At the r2SCAN level, a Zn atom occupying an In lattice site in triclinic InAl<sub>5</sub>P<sub>2</sub>Sb<sub>4</sub> (P1, no. 1) (1/4 substitution) shows a lattice parameter a of 4.191 Å, a b lattice parameter of 8.498 Å, a unit cell dimension c of 9.513 Å, an average distance from the impurity site to the 4 nearest atoms of 2.547 Å and a volumetric strain based on volume per atom of -1.204 %.

At the r2SCAN level, monoclinic CoNiB<sub>2</sub> (C2/m, no. 12) shows a lattice parameter a of 7.207 Å, a b lattice parameter of 2.891 Å, a unit cell dimension c of 5.953 Å, a mass per unit volume of 7.456 g/cc, a ⟨d<sub>NN</sub>⟩ of 1.928 Å and a conventional-cell β of 90.08 degrees.

At the r2SCAN level, tetragonal RuPt<sub>4</sub> (I4/m, no. 87) shows a lattice parameter a of 6.181 Å and a unit cell dimension c of 3.902 Å.

At the r2SCAN level, Mg substituting for Ni in Ni3N (P6322) (1 in 18) shows a lattice parameter a of 4.604 Å, a unit cell dimension c of 4.271 Å, an average distance from the impurity site to the 2 nearest atoms of 2.099 Å and a volumetric strain based on volume per atom of 2.316 %.

According to PBEsol, SrCoNiP2 (I-4m2) has a lattice parameter a of 3.798 Å and a unit cell dimension c of 11.13 Å.

According to r2SCAN, a Sr atom occupying a Ca lattice site (next to 10 Ag and 8 Zn) in orthorhombic Ca<sub>2</sub>Ag<sub>5</sub>Zn<sub>5</sub> (Pmmm, no. 47) (1/4 substitution) has a lattice parameter a of 4.466 Å, a b lattice parameter of 5.345 Å, a unit cell dimension c of 9.574 Å, an average distance from the impurity site to the 18 nearest atoms of 3.442 Å and a volumetric strain based on volume per atom of 1.397 %.

At the r2SCAN level, monoclinic GeSiCSn (Cm, no. 8) shows a lattice parameter a of 18.71 Å, a b lattice parameter of 3.758 Å, a unit cell dimension c of 6.471 Å and a conventional-cell β of 107.6 degrees.

At the r2SCAN level, tetragonal Ti<sub>5</sub>In<sub>4</sub>Ga (P4/mmm, no. 123) shows a lattice parameter a of 2.949 Å, a unit cell dimension c of 20.95 Å, a mass per unit volume of 6.999 g/cc, a ⟨d<sub>NN</sub>⟩ of 2.896 Å and a closest atom–atom distance of 2.772 Å.

According to r2SCAN, a Ti atom occupying an Y lattice site in monoclinic Y<sub>2</sub>ScAlN<sub>4</sub> (C2/m, no. 12) (1/8 substitution) has a lattice parameter a of 10.68 Å, a b lattice parameter of 3.236 Å, a unit cell dimension c of 5.648 Å, an average distance from the impurity site to the 6 nearest atoms of 2.174 Å and a volumetric strain based on volume per atom of -1.981 %.

At the r2SCAN level, a Pd atom occupying a Pt lattice site in trigonal YPt<sub>2</sub>B (P3<sub>2</sub>12, no. 153) (1/18 substitution) shows a lattice parameter a of 5.325 Å, a unit cell dimension c of 7.955 Å, an average distance from the impurity site to the 2 nearest atoms of 2.113 Å and a volumetric strain based on volume per atom of -0.014 %.

According to r2SCAN, monoclinic Sc<sub>16</sub>S<sub>8</sub>AsSe<sub>15</sub> (C2, no. 5) has a lattice parameter a of 16.62 Å, a b lattice parameter of 11.57 Å and a unit cell dimension c of 12.37 Å.

At the r2SCAN level, a Cd atom occupying an Au lattice site (next to 3 In and 6 Lu) in trigonal LuAuIn (P31m, no. 157) (1/9 substitution) shows a lattice parameter a of 7.701 Å, a unit cell dimension c of 3.850 Å, an average distance from the impurity site to the 9 nearest atoms of 3.042 Å and a volumetric strain based on volume per atom of 0.845 %.

At the r2SCAN level, trigonal Ba<sub>3</sub>Ti<sub>2</sub>MnO<sub>9</sub> (P-3m1, no. 164) shows a lattice parameter a of 5.600 Å and a unit cell dimension c of 6.859 Å.

According to r2SCAN, Al substituting for Ga (site 3 of 3) in Sr2Ga3 (C2/c) (1 in 18) has a lattice parameter a of 4.784 Å, a b lattice parameter of 27.00 Å, a unit cell dimension c of 4.340 Å, an average distance from the impurity site to the 2 nearest atoms of 2.556 Å and a volumetric strain based on volume per atom of 0.558 %.

According to r2SCAN, monoclinic CsNaGeF<sub>6</sub> (C2, no. 5) has a lattice parameter a of 5.610 Å, a b lattice parameter of 9.710 Å, a unit cell dimension c of 6.211 Å, a mass per unit volume of 3.362 g/cc, a ⟨d<sub>NN</sub>⟩ of 1.995 Å and an average distance from Na to its 6 nearest neighbors of 2.285 Å.

At the PBEsol level, hexagonal Fe<sub>2</sub>Ni<sub>7</sub> (P-62m, no. 189) shows a lattice parameter a of 6.747 Å and a unit cell dimension c of 2.429 Å.

At the PBEsol level, a film with its surfaces parallel to the (10-10) planes of YPt<sub>2</sub>Ga (~11 Å thick, indexed on the ordered crystal's axes) shows a lattice parameter a of 4.331 Å, a b lattice parameter of 8.991 Å, a ⟨d<sub>NN</sub>⟩ of 2.629 Å and an out-of-plane distance between the outermost atoms of 9.678 Å.

According to PBEsol, Cu substituting for Ni (site 2 of 4) in Co3PdNi4 (R3m) (6.25% Cu) has a lattice parameter a of 2.512 Å, a unit cell dimension c of 48.63 Å, an average distance from the impurity site to the 12 nearest atoms of 2.495 Å and a volumetric strain based on volume per atom of 0.261 %.

At the r2SCAN level, an As atom occupying a Se lattice site (site 1 of 6) in monoclinic Cd<sub>2</sub>Zn<sub>2</sub>Se<sub>3</sub>Te (Cm, no. 8) (1/12 substitution) shows a lattice parameter a of 28.77 Å, a b lattice parameter of 4.194 Å, a unit cell dimension c of 7.404 Å, an average distance from the impurity site to the 4 nearest atoms of 2.496 Å and a volumetric strain based on volume per atom of -0.263 %.

At the r2SCAN level, tetragonal YPt<sub>2</sub>Cu (I4/mmm, no. 139) shows a lattice parameter a of 4.136 Å, a unit cell dimension c of 7.918 Å, a mass per unit volume of 13.31 g/cc, a ⟨d<sub>NN</sub>⟩ of 2.863 Å and a closest atom–atom distance of 2.863 Å.

According to r2SCAN, O substituting for N in Ti4InBiN2 (P-6m2) (1 in 8) has a lattice parameter a of 3.221 Å, a unit cell dimension c of 13.38 Å, an average distance from the impurity site to the 6 nearest atoms of 2.134 Å and a volumetric strain based on volume per atom of 0.141 %.

According to HSE06, a sheet of Sn2HfF8 has a lattice parameter a of 7.521 Å, a b lattice parameter of 9.776 Å and an out-of-plane distance between the outermost atoms of 3.053 Å.

According to PBEsol, cubic AgBC<sub>4</sub>N<sub>4</sub> (silver tetracyanoborate) (P-43m, no. 215) has a lattice parameter a of 5.689 Å. Experimentally, it has a = 5.732 Å (single crystal, single-crystal X-ray diffraction).

At the r2SCAN level, monoclinic Sc<sub>6</sub>Ru<sub>5</sub>Sn (C2/m, no. 12) shows a lattice parameter a of 8.033 Å, a b lattice parameter of 13.64 Å and a unit cell dimension c of 4.565 Å.

According to r2SCAN, tetragonal Zr<sub>2</sub>NiAl<sub>8</sub> (P4/mmm, no. 123) has a lattice parameter a of 4.102 Å and a unit cell dimension c of 10.75 Å.

At the r2SCAN level, a Li atom occupying a Pb lattice site in orthorhombic PbO<sub>2</sub> (lead dioxide) (Pnma, no. 62) (1/8 substitution) (remark: doubtful) shows a lattice parameter a of 8.157 Å.

At the r2SCAN level, tetragonal BSi<sub>2</sub>P (I-42d, no. 122) shows a lattice parameter a of 4.966 Å and a unit cell dimension c of 9.862 Å.

At the r2SCAN level, a P atom occupying a Sn lattice site (site 1 of 2) in orthorhombic CsRbMgSn (Amm2, no. 38) (1/8 substitution) shows a lattice parameter a of 6.679 Å, a b lattice parameter of 11.75 Å, a unit cell dimension c of 9.124 Å, an average distance from the impurity site to the 2 nearest atoms of 2.505 Å and a volumetric strain based on volume per atom of -2.442 %.

At the r2SCAN level, MgCuIn4 (I4/mcm) shows a lattice parameter a of 6.887 Å and a unit cell dimension c of 11.20 Å.

According to r2SCAN, a Mg atom occupying an In lattice site in monoclinic Y<sub>2</sub>ScInN<sub>4</sub> (C2/m, no. 12) (1/4 substitution) has a lattice parameter a of 21.97 Å, a b lattice parameter of 3.357 Å, a unit cell dimension c of 5.785 Å, an average distance from the impurity site to the 6 nearest atoms of 2.390 Å and a volumetric strain based on volume per atom of -0.553 %.

At the r2SCAN+D3(BJ) level, triclinic HfZr<sub>2</sub>TiS<sub>8</sub> (P1, no. 1) shows a lattice parameter a of 3.603 Å, a b lattice parameter of 6.242 Å and a unit cell dimension c of 12.17 Å.

According to r2SCAN, tetragonal ZnHfN<sub>2</sub> (I-42d, no. 122) has a lattice parameter a of 4.701 Å and a unit cell dimension c of 9.727 Å.